Calculations on Ta₂Mo₃N₂ (I4/mmm, #139) with DFT-r2SCAN yield a density of 12.51 g/cm^3, a formation energy ΔE_cp relative to the most competing phases of 49 meV atom⁻¹ and an electronic DOS g(E_F) of 0.45 per eV per atom.
With r2SCAN+rVV10, we obtain for ordered NbI₂.₅Br₀.₅ (Pmmn, #59) a ΔE_f of -0.68 eV per atom.
With DFT-r2SCAN, we obtain for the (010) surface of Sn4GeSbI (Fdd2) a surface formation energy of 0.31 J/m2.
With a fit to the RPA's screening (on r2SCAN's bands), we obtain for ordered Mg₀.₅Hg₀.₅O (R-3m, #166) a reciprocal screening length of 1.35 Å⁻¹.
Calculations on Tl₂Ti₂O₇ (P2₁/c, #14) with DFT-r2SCAN yield a cell volume per atom of 12.0 Å3/atom.
With r2SCAN+U, we obtain for vanadium dioxyfluoride (C2/m, #12) a magnetization M of 0.00 μB per atom.
Calculations on Cs₈Pb₇CdO₁₂ (R3, #146) (temperature: 300) with Boltzmann equation in PET-MAD, on a structure that the potential relaxed and DFT didn't yield a relative weight of the Wigner coherence term in κ_lat at 300 K (BTE with an ML interatomic potential) of 33.67 %, a fraction of the scattering of heat-carrying phonons arising from four-phonon (4ph) processes at 300 K in a Boltzmann transport calculation with a machine learning interatomic potential (MLIP) of 13.2 %, a phonon mean free path at 50% cumulative lattice thermal conductivity at 300 K (BTE, machine-learning potential) of 20.4 nm, a BTE-calculated a-axis lattice thermal conductivity κ_L at T = 300 K using a machine learning potential (MLP) of 0.60 W/mK, a lattice thermal conductivity κ_b at 300 K from BTE calculations with an ML potential of 0.60 W/mK and a κ_L,c(300 K) from MLIP + phonon BTE of 0.62 W/mK.
With a learned potential, on a structure that the potential relaxed and DFT didn't, we obtain for SrBe3Si (I4mm) a volume of the MLFF-optimized structure without DFT optimization of 15.43 Å3/atom, a MLIP formation energy (MLIP-relaxed structure, no DFT relaxation) of 0.043 eV per atom and a ΔE_MLIP vs. competing phases (MLIP-relaxed, not DFT-relaxed) of 261 meV atom⁻¹.
Calculations on zinc-blende boron arsenide (gap: HSE06, wavelength: 589, thickness: 500) with r2SCAN with independent particles and HSE06's gap, at long wavelengths yield a static refractive index in the independent-particle approximation of 2.91 and a zero-frequency birefringence at the independent-particle level of 0.000. In experiments on BAs (F-43m), the refractive index is 3.29 (at 657 nm, Fabry-Perot interference).
With DFT-r2SCAN, we obtain for Ca3LaTa4C2N6 (R-3m) a cell volume per atom of 12.7 Å3/atom.
With phonons alone in r2SCAN, at 300 K, we obtain for Sc₃ON (Fddd, #70) (spin-orbit: if heavy) a resistivity due to electron-phonon scattering at 300 K of 42.19 micro-ohm cm and an electron mean free path at 300 K of 6.0 nm.
Calculations on Bi2O3 (P63mc) with r2SCANh yield an ion-clamped dielectric constant of 6.66, a lowest Γ-point optical vibrational wavenumber of -88 cm-1 and a highest phonon frequency at Γ with the non-analytical term correction of 630 cm-1.
Calculations on Mg10N (R-3m) with DFT-r2SCAN yield a density of 1.89 g/cm^3, a formation energy ΔE_cp relative to the most competing phases of 29 meV atom⁻¹, a cohesive energy E_c of 2.17 eV per atom and an electronic DOS g(E_F) of 0.29 per eV per atom.
Calculations on Ca₃Si₂O₄(CN₂)₃ (10-10) (P-31m, #162) with DFT-r2SCAN yield an ionization potential of 5.14 eV.
With DFT-r2SCAN, we obtain for ordered W₀.₅Mo₀.₅Si₂ (110) (P4/mmm, #123) an E_vac − E_F of 4.17 eV.
With DFT-r2SCAN, we obtain for Ge₄MoReN₈ (Pmma, #51) a compression modulus of 102 GPa.
With DFT-r2SCAN, we obtain for the (103) surface of Sr6CaBi2F10 (I4/mmm) a surface formation energy of 0.58 J/m2.
Calculations on Ni₃PtSi₄ (P2₁/m, #11) with anisotropic Eliashberg theory in r2SCAN yield a superconducting transition temperature from anisotropic Eliashberg theory with the r2SCAN functional of 0.0 K.
With r2SCAN+rVV10, we obtain for BaSr3Zn4Sn19 (R3m) an a-axis lattice thermal conductivity at 300 K (r2SCAN, phonon BTE) of 0.31 W/mK, a r2SCAN lattice thermal conductivity κ_L in the b direction at 300 K from the phonon Boltzmann equation of 0.31 W/mK, a κ_L along c at 300 K (r2SCAN-BTE) of 0.30 W/mK, a cutoff MFP giving half of the total lattice thermal conductivity at 300 K by the BTE with the r2SCAN meta-GGA of 4.1 nm, an average lattice thermal conductivity κ_L at 300 K without isotope scattering (Boltzmann transport equation, r2SCAN) of 0.30 W/mK and a Γ_4ph/Γ_total of heat-carrying phonons at 300 K (r2SCAN, BTE) of 27.0 %.
With DFT-r2SCAN, we obtain for MoTc₆C (R-3, #148) (spin-orbit: if heavy) a logarithmic moment ω_log of the Eliashberg spectral function at the r2SCAN level, after any spin-orbit correction of 16.5 meV, a clean-limit λ_L (r2SCAN, SOC-corrected where applicable) of 68 nm, an intrinsic coherence length ξ_0 (r²SCAN, SOC-corrected where applicable) of 6 nm, a r2SCAN pairing gap variation over the Fermi surface, with spin-orbit correction if any of 14 % and a λ⟨ω²⟩ (r2SCAN, with any SOC correction) of 698 meV².
Calculations on LiNi7O8 (Fm-3m) with DFT-r2SCAN (remark: the magnetic order is undecided) yield a largest local moment of 1.59 Bohr magnetons, a μ_0M_s of 0.08 T, an abs((N_↑ − N_↓)/(N_↑ + N_↓)) at E_F of 100 % and an energy of the lowest non-ferromagnetic order relative to the ferromagnetic state of -129 meV per magnetic atom.
Calculations on Ca₃MgAl₆O₁₂ (R3m, #160) with DFT-r2SCAN yield a ΔE_f of -3.11 eV per atom.
With Boltzmann equation in r2SCAN+rVV10, we obtain for NaMg₂AlS₄ (Pmn2₁, #31) (temperature: 300, grain: 20) a lattice thermal conductivity (κ_xx + κ_yy + κ_zz)/3 at 300 K (r2SCAN, BTE) of 5.70 W/mK, a minimum principal component of κ_ph(300 K) from the BTE at the r²SCAN level of 5.03 W/mK, a max/min LTC anisotropy at 300 K (DFT-r2SCAN + BTE) of 1.27, an average frequency-normalised phonon linewidth at 300 K (Boltzmann transport, r2SCAN) of 1.42 %, a coherence fraction κ_C/(κ_P + κ_C) at 300 K from r2SCAN BTE calculations of 4.20 % and an orientationally averaged lattice contribution to the thermal conductivity for a crystallite size of 20 nm at 300 K (vdW-corrected r2SCAN) of 2.2 W/mK.
With DFT-PBEsol, we obtain for La₃Mg₂N₄ (R-3m, #166) a compression modulus of 124 GPa.
Calculations on MgCu₂Sn (10-10) (P6₃/mmc, #194) with DFT-r2SCAN yield a surface formation energy of 0.84 J/m2.
With r2SCAN+rVV10, we obtain for Ca₂Sc₆S₉ (P-31m, #162) a minimum plasma energy over polarizations of 1.31 eV, an E_p,mid/E_p,max of the three principal plasma energies of 1, a planar-surface α_s of 58 %, a daylight transmittance at a film thickness of 10 nm of 87 %, a localized surface plasmon resonance quality factor −ε_1/ε_2 at 633 nm of 0.36 and a power reflection coefficient at 633 nm of 25 %.
Calculations on calcium titanate (Pbcm, #57) with DFT-r2SCAN yield an optical dielectric constant calculated with r2SCAN of 5.36. Measurements on CaTiO3 (Pnma) find an electronic permittivity of 6 (from n squared).
With DFT-r2SCAN, we obtain for MoTcB₄ (Pmmn, #59) a density of 7.10 g/cm^3, a formation energy ΔE_cp relative to the most competing phases of 57 meV atom⁻¹, a cohesive energy E_c of 6.51 eV per atom and an electronic DOS g(E_F) of 0.25 per eV per atom.
Calculations on Ag₄Bi₃ (Immm, #71) with vdW-DF3-opt2 yield a density of 10.93 g/cm^3, a formation energy ΔE_cp relative to the most competing phases of 115 meV atom⁻¹ and an electronic DOS g(E_F) of 0.35 per eV per atom.
With r2SCAN+rVV10, we obtain for the (01-12) surface of Re2B3 (R-3m) an E_vac − E_F of 5.46 eV.
Calculations on Mg₂FeNb₂O₈ (C2/c, #15) with DFT-HSE06 (remark: without scattering by spins) yield a HSE06 lattice thermal conductivity in the a direction at 300 K from the phonon BTE of 3.50 W/mK, a κ_L along b at 300 K (BTE, HSE06) of 3.96 W/mK, a lattice part of the thermal conductivity parallel to c at 300 K (Boltzmann transport theory, HSE06 hybrid DFT) of 5.08 W/mK, an isotopically pure mean κ_L at 300 K (HSE06, BTE) of 4.19 W/mK and a HSE06 BTE lattice thermal conductivity κ_L in the best-conducting direction at 300 K of 5.24 W/mK.
With DFT-r2SCAN, we obtain for FeNi₆Zn (P4/mmm, #123) a density of 9.02 g/cm^3, a formation energy ΔE_cp relative to the most competing phases of 5 meV atom⁻¹, a cohesive energy E_c of 4.36 eV per atom and an electronic DOS g(E_F) of 0.53 per eV per atom.